## Ga2TaNbO8 [P2]
AM05 results
average electronic part of the relative permittivity: 5.289
isotropically averaged refractive index n(λ → ∞): 2.300

## BeCd4STe4 [Imm2]
N12 results
volume: 29.6 A^3/atom

## rhombohedral ScZn3InO6 [R3m], under an applied pressure of 4 GPa
GW (G0W0 from r2SCAN) results
theoretical E_g (direct): 3.181 eV

## tetragonal TiV3Ru4 [P4/mmm]
PBEsol results
K_0: 265 GPa

## hexagonal Ca3BSbO3 [P63/mmc]
r2SCAN results
average electron effective mass: 0.71 m_0

## triclinic NiNbVO6 [P1]
BEEF-vdW results
magnetization M: 0.22 Bohr magnetons per atom

## tetragonal In2GaAlAs4 [I-42m]
r2SCAN results
heat of formation: -0.45 eV/atom

## cesium silver bismuth bromide double perovskite, under an applied pressure of 2 GPa
HSE06 results
theoretical band gap E_g: 2.06 eV
lab value: Cs2AgBiBr6 (double perovskite, Fm-3m) at ambient pressure: band gap 1.95 eV (diffuse reflectance)

## monoclinic W2AlGaS8 [Cm]
LDA results
volume: 17.3 A^3/atom

## trigonal In2NSb [P3m1]
PBEsol results
remark: without LO-TO splitting
maximum zone-center phonon frequency (no LO-TO splitting): 590 cm^-1

## rhombohedral WSTe [R3m], -0.5% isotropic strain within the (0001) plane
LDA results
theoretical E_g (direct): 1.471 eV

## A15 trichromium silicide
HSE12s+SOC results
theoretical band gap E_g: 0.00 eV
lab value: band gap 0 eV (A15, metallic, no gap)

## rhombohedral CuGaW2O6 [R3], -0.8% isotropic strain within the (0001) plane
r2SCAN results
volume: 10.3 A^3/atom

## tetragonal Hf3Ru2Ir [P4/mmm]
optB88-vdW results
remark: doubtful: it includes the strain energy of another functional's geometry
heat of formation: -0.86 eV/atom

## monoclinic Sc4Se3STe2 [C2], -2% isotropic strain within the (010) plane
r2SCAN results
E(ε) − E(0): 8.767 meV atom⁻¹
mean in-plane stress (negative in compression): -2.716 GPa

## MgZn4Se3Te2 [Cm], -2% biaxial strain in the (001) plane
PBEsol results
remark: without LO-TO splitting
maximum zone-center phonon frequency (no LO-TO splitting): 300 cm^-1